Within r²SCAN, the Li-Au-In-Sn compound Li₄Au₂InSn (R3m, rhombohedral) is found to have a density ρ of 8.00 g/cm³, a ΔE vs. competing phases of -1 meV atom⁻¹, an atomization energy per atom of 2.89 eV per atom and a DOS at E_F of 0.27 per eV per atom.
Ca2TaO4 (Pbca) was studied in r2SCAN+rVV10, where its formation enthalpy equals -3.12 eV per atom.
In experiments on CuScSe2 (trigonal, P-3), the density is 5.39 g/cm³ (X-ray). Within r²SCAN, CuScSe₂ (copper scandium selenide) (P3m1, trigonal) is found to have a density ρ of 5.29 g/cm³, a ΔE vs. competing phases of 12 meV atom⁻¹ and an atomization energy per atom of 4.53 eV per atom.
Within derived from perturbation theory for the dielectric response (r2SCAN), Lu₂(CN₂)Br₄ (C2/m, monoclinic) is found to have a partial birefringence n_γ − n_β of 0.259.
Within r2SCAN+rVV10, CaAc2Te3 (Immm) is found to have a transparency bandwidth above the lowest plasmon energy of 0.28 eV, a spectral width of the hyperbolic region of 0.00 eV, a chroma of 15, a lightness in CIE L*a*b* colour space of 36, a color coordinate a* of 4 and a b* value of -14.
As measured, BP (F-43m) has a smallest direct gap of 4.25 eV (film, photo- and electroreflectance). BP (boron phosphide) (R3m, rhombohedral) was studied in HSE06, where its calculated min. direct gap equals 3.86 eV.
Within r²SCAN, Sr₂O(CO₃) (Amm2, orthorhombic) is found to have a density ρ of 3.94 g/cm³, a ΔE vs. competing phases of 135 meV atom⁻¹ and an atomization energy per atom of 5.70 eV per atom.
Experimentally, ZrF4 (C2/c) has a cohesive energy of 5.85 eV per atom (heats of formation). Experimentally, ZrF4 (monoclinic, C2/c) has a density of 4.6 g/cm³ (single crystal). ZrF₄ (zirconium tetrafluoride) (I4̄2m, tetragonal) was studied in r²SCAN, where its density ρ equals 5.02 g/cm³ and its atomization energy per atom equals 5.83 eV per atom.